Computed values

[HSE06] tetragonal Sr2OPo (P4/nmm, no. 129), neutral Vac_Sr defect (10-fold site), 32-atom cell (remark: doubtful): computed maximum gap around the Fermi energy = 1.178 eV
[DD-RSH-CAM] orthorhombic AlZn2NO2 (Cmc2_1, no. 36), Cu_Zn defect, 1 in 12 (remark: doubtful): computed maximum gap around the Fermi energy = 4.484 eV
[r2SCAN] GeP, 2D sheet: computed maximum gap around the Fermi energy = 1.543 eV, computed occupied-unoccupied gap = 1.543 eV
[HSE06+D3(BJ)] monoclinic SbAs3Te6 (P2_1/m, no. 11), Pb_As defect (site 1 of 3), 1 in 12: computed maximum gap around the Fermi energy = 0.372 eV, computed occupied-unoccupied gap = 0.000 eV
[HSE06] chalcopyrite CuAlS2 (I-42d), O substituting for S, 1 in 16: computed maximum gap around the Fermi energy = 3.033 eV, computed occupied-unoccupied gap = 3.033 eV [experiment: undoped CuAlS2 (chalcopyrite, I-42d): band gap = 3.5 eV]
[PBE0] cubic In2Ge2O7 (Fd-3m, no. 227): computed maximum gap around the Fermi energy = 3.884 eV, computed occupied-unoccupied gap = 3.884 eV [experiment: In2Ge2O7 (C2/m): band gap = 4.43 eV]
[evGW0@r²SCAN] orthorhombic Al2CaS2Se2 (Cccm, no. 66): computed maximum gap around the Fermi energy = 4.842 eV, computed occupied-unoccupied gap = 4.842 eV
[r2SCAN] tetragonal K3VO8 (potassium vanadium oxide) (I-42m, no. 121), Ti_V defect, 1 in 4: computed maximum gap around the Fermi energy = 1.706 eV, computed occupied-unoccupied gap = 0.077 eV
[PBEsol] TlGeVCl6 (P312): computed maximum gap around the Fermi energy = 1.202 eV, computed occupied-unoccupied gap = 0.059 eV
[HISS] cubic SrLa2O4 (strontium lanthanum oxide) (Fd-3m, no. 227), Se_O defect, 1 in 16: computed maximum gap around the Fermi energy = 4.670 eV, computed occupied-unoccupied gap = 4.670 eV
[r²SCAN0] cubic Sr15TaO16 (strontium tantalum oxide) (Im-3m, no. 229) (remark: doubtful: the moment doesn't fit the electron count, so bands are partly filled on this k-mesh): computed maximum gap around the Fermi energy = 4.671 eV, computed occupied-unoccupied gap = 0.000 eV, maximum site-projected spin moment = 0.867 μ_B
[mTASK] monoclinic InNbO4 (indium niobium oxide) (P2/c, no. 13), Ga_In defect, 1 in 4: computed maximum gap around the Fermi energy = 4.449 eV, computed occupied-unoccupied gap = 4.449 eV
[HSE06] orthorhombic MgTe2 (magnesium telluride) (Pnnm, no. 58), Li_Mg defect, 1 in 16: computed maximum gap around the Fermi energy = 1.276 eV, computed occupied-unoccupied gap = 0.000 eV
[HSE12] orthorhombic K2TiAs2 (potassium titanium arsenide) (Ibam, no. 72): computed maximum gap around the Fermi energy = 1.164 eV, computed occupied-unoccupied gap = 1.164 eV
[PBEsol] cubic In2Si2O7 (Fd-3m, no. 227), Cr_Si defect, 1 in 8: computed maximum gap around the Fermi energy = 0.623 eV, computed occupied-unoccupied gap = 0.000 eV
[HISS] trigonal Ga2In6Te3Se5 (P3m1, no. 156), neutral Vac_Se defect (site 4 of 5), 48-atom cell: computed maximum gap around the Fermi energy = 0.705 eV, computed occupied-unoccupied gap = 0.705 eV
[HSE06] monoclinic Bi2Sr2O2S3 (C2/m, no. 12): computed maximum gap around the Fermi energy = 2.103 eV, computed occupied-unoccupied gap = 2.103 eV
[HSE06] orthorhombic BaCaO2 (barium calcium oxide) (Pnma, no. 62): computed maximum gap around the Fermi energy = 4.267 eV, computed occupied-unoccupied gap = 4.267 eV
[r²SCAN+rVV10] hexagonal AuCoS2 (gold cobalt sulfide) (P6_3/mmc, no. 194), Ir_Co defect, 1 in 8: computed maximum gap around the Fermi energy = 0.611 eV, computed occupied-unoccupied gap = 0.611 eV
[DD-r²SCANH] SiO2 (P6322): computed maximum gap around the Fermi energy = 10.32 eV, computed occupied-unoccupied gap = 10.32 eV [experiment: SiO2 (hexagonal, P3121): band gap = 8.9 eV (direct)]
[HSE06] trigonal Zn6S3Se2Te (P3m1, no. 156), neutral Te_Zn defect (site 4 of 6), 36-atom cell: computed maximum gap around the Fermi energy = 1.359 eV, computed occupied-unoccupied gap = 1.359 eV
[PBEsol] triclinic NaAgCl6 (sodium silver chloride) (P-1, no. 2): computed maximum gap around the Fermi energy = 1.447 eV, computed occupied-unoccupied gap = 0.592 eV
[r²SCAN+D4] Cs3RbK2Sb2 (P3m1), Ca substituting for K (site 1 of 2), 1 in 8 (remark: doubtful: the moment doesn't fit the electron count, so bands are partly filled on this k-mesh): computed maximum gap around the Fermi energy = 0.317 eV, computed occupied-unoccupied gap = 0.000 eV
[TASK] HfSn4Se10 (P-3m1): computed maximum gap around the Fermi energy = 1.297 eV, computed occupied-unoccupied gap = 1.297 eV
[HSE06] Cd5Se2Te3 (Imm2), neutral Te vacancy (site 2 of 2), 30-atom cell: computed maximum gap around the Fermi energy = 1.645 eV, computed occupied-unoccupied gap = 1.645 eV [experiment: undoped CdSe0.4Te0.6 (alloy): band gap = 1.32 eV (minimum of gap versus composition)]
[HSE06] zircon-type VScO4: computed maximum gap around the Fermi energy = 4.170 eV, computed occupied-unoccupied gap = 4.170 eV [experiment: optical gap = 3.49 eV (77 K, lowest band of the luminescence excitation spectrum)]
[PBE0-1/3] NiWO4 (P2/c), Fe substituting for Ni, 1 in 4 (remark: doubtful): computed maximum gap around the Fermi energy = 2.879 eV [experiment: undoped NiWO4 (monoclinic wolframite, P2/c): band gap = 3.0 eV (powder, 300 K, optical absorption)]
[SCAN0] orthorhombic NiTeO4 (Imma, no. 74), neutral Li_i defect, 24-atom cell (remark: not the ground state; doubtful: the moment doesn't fit the electron count, so bands are partly filled on this k-mesh): computed maximum gap around the Fermi energy = 1.836 eV, computed occupied-unoccupied gap = 0.000 eV, total spin moment ms of the cell = 8.75 μ_B, maximum site-projected spin moment = 1.753 μ_B
[HSE06] ilmenite NbLiO3, B_Li defect, 25% B (remark: doubtful: the cells may differ in a second way, such as a distortion that only some of them made, so their differences needn't come from the stated change): computed maximum gap around the Fermi energy = 2.656 eV, computed occupied-unoccupied gap = 1.983 eV [experiment: undoped NbLiO3 (R3c): optical gap = 3.78 eV]
[SOGGA11] ScTl2InBr6 (R3), neutral Sc-on-Tl antisite (site 2 of 2), 30-atom cell: computed maximum gap around the Fermi energy = 1.893 eV, computed occupied-unoccupied gap = 0.000 eV
[HSE06] zircon VLuO4, P_O defect, 1 in 24: computed maximum gap around the Fermi energy = 1.474 eV, computed occupied-unoccupied gap = 1.474 eV, total spin moment ms of the cell = 1 μ_B, maximum site-projected spin moment = 0.369 μ_B [experiment: undoped VLuO4 (I41/amd): band gap = 3.76 eV (optical absorption)]
[LDA] LiAgCl2 (I-42d), S substituting for Cl, 1 in 16: computed maximum gap around the Fermi energy = 2.085 eV, computed occupied-unoccupied gap = 0.154 eV